Crystal; Symmetry; System; Functional; Theoretical band gap [eV]; measured
zinc-blende ZnSe; -; at 0.5 GPa; HSE06@PBE; 2.4; ZnSe (F-43m) at ambient pressure: band gap = 2.58 eV (298 K, direct)
Mg3TiB8; P6/mmm; -; DFT (LDA); 0.0; -
CoB; Pnma; -; WC; 0.0; band gap = 0 eV (a metal, no gap)
InGaN2; P-4m2, tetragonal; -; PBE0; 2.0; In0.5Ga0.5N (alloy, wurtzite, P63mc): band gap = 1.75 eV (film, 295 K, optical absorption)
diamond cubic Si; Fd-3m, cubic; -; DFT (LDA); 0.4; band gap = 1.12 eV (cubic, 298 K)
zinc-blende CdTe; F-43m, cubic; -; r2SCAN+D3(BJ); 1.2; band gap = 1.45 eV (cubic)
GeSi3; Fmm2, orthorhombic; -; DFT-r2SCAN; 0.3; -
halite (NaCl); -; at 8 GPa; SCAN; 7.0; NaCl (Fm-3m) at ambient pressure: band gap = 9.0 eV (approximate, optical absorption)
LiF; Fm-3m; at 6 GPa; PW91; 9.8; LiF (rock salt, Fm-3m) at ambient pressure: band gap = 13.7 eV (mostly low-temperature values)
K3AuO; Pm-3m, cubic; -1.5% biaxial strain in the (001) plane, other dimensions held; PBE0@PBE; 2.6; -
β-cristobalite SiO2; I-42d, tetragonal; +2% biaxial strain in the (001) plane; HSE06@PBE; 7.5; unstrained SiO2 (phase not stated): band gap = 9.0 eV (300 K)
tetragonal SiS2; I-42d, tetragonal; -3% biaxial strain in the (001) plane; GW (G₀W₀@PBE); 4.1; -
ScInN2; P4/mmm, tetragonal; +3.6% shear strain between [001] and [110]; GW (G₀W₀@PBE); 1.2; -
ScAlN2; R-3m, rhombohedral; +1.6% biaxial strain in the (0001) plane; GLLB-SC; 2.3; -
NiSi3P4; I-42m, tetragonal; +2% biaxial strain in the (001) plane; DFT-r2SCAN; 0.3; -
2H-SnS2; P-3m1; -2% biaxial strain in the (0001) plane; DFT-HSE06; 2.1; unstrained SnS2 (CdI2 type, P-3m1): band gap = 2.21 eV (single crystal, 300 K, indirect, allowed transitions, optical absorption)